{"compound": "Na2GeN2", "space_group": "I4/mmm", "method": "DFT-r2SCAN", "conduction-band effective mass [m₀]": 0.32}
{"compound": "titanium mercury chloride (Ti2HgCl4)", "space_group": "C2/m", "system": "at 2 GPa", "method": "rVV10", "average volume per atom [Å3/atom]": 22.8}
{"compound": "Rb2SnCl2Br4", "space_group": "C2/m", "method": "DFT-HSE06", "calculated E_gap [eV]": 2.73}
{"compound": "ordered Cd0.25Hg0.5Zn0.25S0.75Se0.25", "space_group": "Pm", "method": "DFT-r2SCAN", "average volume per atom [Å3/atom]": 24.9}
{"compound": "sodium silver gold telluride (Na2AgAuTe2)", "space_group": "P-6m2", "method": "MACE-MPA-0 (machine-learned potential)", "elastic modulus C44 [GPa]": 4.26, "isotropic Poisson ratio (VRH)": 0.361, "isotropic aggregate V_P [km s⁻¹]": 2.627, "aggregate shear-wave velocity V_S [km s⁻¹]": 1.225, "Debye temperature (elastic) [K]": 135.8}
{"compound": "calcium phosphide (Ca3P2)", "space_group": "P-3m1", "measured": "Ca3P2 (tetragonal): density 2.51 g/cm³ (288 K)", "method": "DFT-PBEsol", "D_calc [g/cm3]": 2.397, "mean nearest-neighbour distance [angstrom]": 2.860, "lattice constant a [angstrom]": 4.700, "unit cell dimension c [angstrom]": 6.596, "average distance from the P site to its 8 nearest neighbors [angstrom]": 3.033}
{"compound": "Ti2AuNiAl2", "space_group": "P-6m2", "method": "OFR2", "average volume per atom [Å3/atom]": 14.9}
{"compound": "manganese beryllium zinc oxide (MnBeZn2O4)", "space_group": "I-42m", "method": "DFT-PBEsol", "Voigt–Reuss–Hill shear modulus [GPa]": 50.86, "aggregate Young's modulus Y (VRH) [GPa]": 137.6, "elastic modulus C11 [GPa]": 208.3, "elastic modulus C12 [GPa]": 139.0, "elastic modulus C13 [GPa]": 133.7, "elastic modulus C33 [GPa]": 177.2}
{"compound": "Sn3Pb2SeTe4", "space_group": "C2/m", "method": "DFT-HSE06", "calculated E_gap [eV]": 0.43}
{"compound": "LaSeF", "space_group": "P-6m2", "method": "DFT-r2SCAN", "elastic modulus C13 [GPa]": 33.85, "elastic modulus C33 [GPa]": 142.4, "elastic modulus C44 [GPa]": 36.92, "isotropic Poisson ratio (VRH)": 0.286, "isotropic aggregate V_P [km s⁻¹]": 4.837, "aggregate shear-wave velocity V_S [km s⁻¹]": 2.650}
{"compound": "Na3TeH", "space_group": "Pm-3m", "method": "r2SCAN-L", "calculated E_gap [eV]": 3.26}
{"compound": "lanthanum lutetium vanadium oxide (LaLuV2O8)", "space_group": "I-4m2", "system": "+1% equibiaxial strain in (001)", "method": "DFT-HSE06", "average volume per atom [Å3/atom]": 14.2}
{"compound": "marcasite FeS2", "system": "at 8 GPa", "measured": "FeS2 (Pnnm) at ambient pressure: volume 13.61 Å³/atom (diffraction)", "method": "DFT-r2SCAN", "average volume per atom [Å3/atom]": 12.9}
{"compound": "Sr2Ca2Zn2Bi3As", "space_group": "Cm", "method": "DFT-r2SCAN", "calculated E_gap [eV]": 0.45}
{"compound": "ordered Mg0.25Cd0.75Se0.25Te0.75", "space_group": "P3m1", "method": "DFT-PBEsol", "lowest optical phonon frequency at Γ (imaginary shown as negative) [cm^-1]": 23.91}
{"compound": "Rb3KH4", "space_group": "Pm-3m", "method": "DFT-PBEsol", "static k value": 9.1}